When Hf2InZn (P4/mmm, No. 123) is calculated with PBEsol, the volume per atom is 19.0 Å³ per atom. We ran PBEsol on PS2Y3 (C2/m, No. 12) and found that its volume per atom is 20.9 Å³ per atom. We ran PET-MAD-S 1.6 (machine-learned potential) on AlSb2Ti8 (C2/m, No. 12) and found that its volume per atom is 18.0 Å³ per atom. We ran vdW-DF2 on AgLiO4Sb2 (Pm, No. 6) and found that its volume per atom is 17.6 Å³ per atom. When HfIr2Y (P4/mmm, No. 123) is calculated with PBEsol, the volume per atom is 18.2 Å³ per atom. When FeK2O4Tl (I-4, No. 82) is calculated with HSE06 (remark: not the ground state), the volume per atom is 17.7 Å³ per atom. We ran PBEsol on EuPd3 (Pm-3m, No. 221) and found that its volume per atom is 17.2 Å³ per atom. When BiEu2Sb2 (Immm, No. 71) is calculated with PET-OMat-S (machine-learned potential), the volume per atom is 32.0 Å³ per atom. When HfTi2N (Cmmm) is calculated with r2SCAN+SOC, the volume per atom is 14.8 Å³ per atom. We ran SevenNet-l3i5 (machine-learned potential) on As2Co2Ti (P-3m1, No. 164) and found that its volume per atom is 14.8 Å³ per atom. When InMgNi (Pnma, No. 62) is calculated with MACE-MPA-0 (machine-learned potential), the volume per atom is 19.6 Å³ per atom. When Ni2PdPtSi4 (Pm, No. 6) is calculated with OFR2, the volume per atom is 13.4 Å³ per atom. When Bi4Sb2Se4Te5 (Cm, No. 8) is calculated with SevenNet-0+D3(BJ) (machine-learned potential), the volume per atom is 30.6 Å³ per atom. We ran HSE06 on AuClCsRb (R3m, No. 160) and found that its volume per atom is 44.1 Å³ per atom. When FH3K2Mg (Immm, No. 71) is calculated with PET-MAD-S 1.6 (machine-learned potential), the volume per atom is 15.4 Å³ per atom. We ran MACE-MPA-0+D3(BJ) (machine-learned potential) on MgCd3TeSe3 (R3m) and found that its volume per atom is 29.7 Å³ per atom. We ran r²SCAN on Ga2S3Se9Y6 (P1, No. 1) and found that its volume per atom is 25.3 Å³ per atom. When BaBiSbB2O7 (R3) is calculated with PBEsol+D3(BJ), the volume per atom is 13.8 Å³ per atom. We ran r²SCAN on Ge2Hf3Ni (Pnma, No. 62) and found that its volume per atom is 17.6 Å³ per atom. We ran PBEsol on Fe2Rh5AuAl4 (I4/mmm) and found that its volume per atom is 13.5 Å³ per atom. When MnPt2Zn8 (Immm, No. 71) is calculated with PET-OMat-S (machine-learned potential) (remark: not the ground state), the volume per atom is 14.9 Å³ per atom. When GaTi3Zn2 (P4/mmm, No. 123) is calculated with r2SCAN+SOC, the volume per atom is 15.3 Å³ per atom. We ran HSE06 on OSc2Zr (Cmmm, No. 65) and found that its volume per atom is 17.7 Å³ per atom. We ran HSE06 on SrCuAs (P-6m2) and found that its volume per atom is 22.7 Å³ per atom. When Pt2Se10Zr3 (C2/m, No. 12) is calculated with rev-vdW-DF2, the volume per atom is 24.1 Å³ per atom. We ran PBEsol on ZrAgAl (I4mm) and found that its volume per atom is 17.8 Å³ per atom. We ran PET-OMAD-S (machine-learned potential) on AsSc4Te4 (I4/m, No. 87) and found that its volume per atom is 25.7 Å³ per atom. We ran EAM (force field) on AlCuFeTi (F-43m, No. 216) and found that its volume per atom is 14.1 Å³ per atom. We ran SOGGA on NiPd8Pt3Tl4 (I4/mmm, No. 139) and found that its volume per atom is 15.8 Å³ per atom. When Mg2GaPN4 (Pmn21) is calculated with r²SCAN, the volume per atom is 11.0 Å³ per atom. We ran rVV10 on AlN (P-6m2, No. 187) and found that its volume per atom is 12.9 Å³ per atom. Measurements on AlN (P63mc) find a volume of 10.43 Å³/atom (diffraction). When BiHfO6Sr2 (P2_1/c, No. 14) is calculated with MACE-MPA-0 (machine-learned potential), the volume per atom is 15.0 Å³ per atom.